{"compound": "SrCu2O2", "space_group": "I41/amd, tetragonal", "method": "rVV10", "ΔHf [eV/atom]": -1.54}
{"compound": "tetragonal Mo5Si3", "space_group": "I4/mcm", "experiment": "formation enthalpy = -74 kcal/mol, or -0.401 eV/atom (298 K)", "method": "HSEsol", "ΔHf [eV/atom]": -0.44}
{"compound": "CrC6O6", "space_group": "Pnma", "method": "optB86b-vdW", "ΔHf [eV/atom]": -0.79}
{"compound": "CsTa3O6(SeO3)2", "space_group": "P-3m1, trigonal", "method": "vdW-DF-cx", "ΔHf [eV/atom]": -2.21}
{"compound": "FeSi-type ReSi", "experiment": "formation enthalpy = -42.6 kJ/mol (298 K)", "method": "r²SCAN, corrected for spin-orbit coupling", "ΔHf [eV/atom]": -0.25}
{"compound": "zinc-blende AlN", "experiment": "AlN (P63mc): formation enthalpy = -76.1 kcal/mol (298 K, dissociation pressure)", "method": "MS2", "ΔHf [eV/atom]": -1.50}
{"compound": "La10OSe14", "space_group": "I41/acd, tetragonal", "method": "revTPSS", "ΔHf [eV/atom]": -2.26}
{"compound": "V2AlC MAX phase", "space_group": "P63/mmc", "experiment": "formation enthalpy = -188.3 kJ/mol (298 K, from measured equilibrium temperature)", "method": "r²SCAN-L", "ΔHf [eV/atom]": -0.55}
{"compound": "rock-salt HfN", "experiment": "formation enthalpy = -369 kJ/mol, or -1.912 eV/atom (cubic, 298 K)", "method": "OFR2", "ΔHf [eV/atom]": -1.86}
{"compound": "auricupride (Cu3Au)", "experiment": "formation enthalpy = -26.8 kJ/mol (L12)", "method": "vdW-DF3-opt2", "ΔHf [eV/atom]": -0.04}
{"compound": "Ru3Sn7", "space_group": "Im-3m", "method": "vdW-DF2", "ΔHf [eV/atom]": 0.03}
{"compound": "MnB4", "space_group": "P21/c", "method": "r²SCANh", "ΔHf [eV/atom]": -0.11}
{"compound": "RbBO2", "space_group": "R-3c, rhombohedral", "experiment": "formation enthalpy = -971 kJ/mol (298 K)", "method": "DFT-PBE", "ΔHf [eV/atom]": -2.27}
{"compound": "double perovskite Ba2NiWO6", "method": "BLYP", "ΔHf [eV/atom]": -2.41}
{"compound": "SiP2O7", "space_group": "Pa-3", "method": "RPBE", "ΔHf [eV/atom]": -2.05}
{"compound": "K3Cu3Th2S7", "space_group": "Cmcm, orthorhombic", "method": "r²SCAN+D4", "ΔHf [eV/atom]": -1.53}
{"compound": "TmIn3", "space_group": "Pm-3m", "method": "optB86b-vdW", "ΔHf [eV/atom]": -0.40}
{"compound": "Re2O7", "space_group": "P212121, orthorhombic", "experiment": "formation enthalpy = -1250 kJ/mol (298 K)", "method": "revTPSS", "remark": "it relaxed far from the starting structure", "ΔHf [eV/atom]": -1.42}
{"compound": "CsNbB2O6", "space_group": "Pmn21, orthorhombic", "method": "revTPSS", "ΔHf [eV/atom]": -2.50}
{"compound": "magnesiochromite (MgCr2O4)", "experiment": "formation enthalpy = -1784.1 kJ/mol (298 K)", "method": "DFT-PBEsol", "ΔHf [eV/atom]": -2.25}
{"compound": "BaMnO3", "space_group": "P63mc, hexagonal", "method": "LAK", "ΔHf [eV/atom]": -2.61}
{"compound": "2H-SnS2", "space_group": "P-3m1, trigonal", "experiment": "formation enthalpy = -167 kJ/mol, or -0.577 eV/atom (298 K)", "method": "HSEsol", "ΔHf [eV/atom]": -0.46}
{"compound": "LaFe4Sb12", "space_group": "Im-3", "method": "DFT (LDA)", "ΔHf [eV/atom]": -0.28}
{"compound": "Ni2TiAl", "space_group": "Fm-3m, cubic", "method": "vdW-DF2", "ΔHf [eV/atom]": -0.62}
{"compound": "Eu2ZnGe2OS6", "space_group": "P-421m, tetragonal", "method": "vdW-DF3-opt2", "ΔHf [eV/atom]": -1.31}
{"compound": "Cs2Hg6S7", "space_group": "P42nm", "method": "HSE06, corrected for spin-orbit coupling", "ΔHf [eV/atom]": -0.53}
{"compound": "CdCl2-type NiI2", "experiment": "formation enthalpy = -86 kJ/mol (hexagonal)", "method": "r²SCAN, corrected for spin-orbit coupling", "ΔHf [eV/atom]": -0.33}
{"compound": "NaSc(SeO3)2", "space_group": "Pnma, orthorhombic", "method": "PBE0", "ΔHf [eV/atom]": -1.78}
{"compound": "Tl2O", "space_group": "R-3m, rhombohedral", "experiment": "formation enthalpy = -178.7 kJ/mol, or -0.6174 eV/atom (298 K)", "method": "optB86b-vdW", "ΔHf [eV/atom]": -0.64}
{"compound": "Ba4Ge3S9Cl2", "space_group": "P63", "method": "r²SCAN+D4", "ΔHf [eV/atom]": -1.63}
{"compound": "LaCuOTe", "space_group": "P4/nmm", "method": "optB86b-vdW", "ΔHf [eV/atom]": -1.97}
{"compound": "monoclinic KClO3", "experiment": "formation enthalpy = -397.7 kJ/mol (298.15 K, National Bureau of Standards evaluation of thermochemical measurements)", "method": "rev-vdW-DF2", "ΔHf [eV/atom]": -0.83}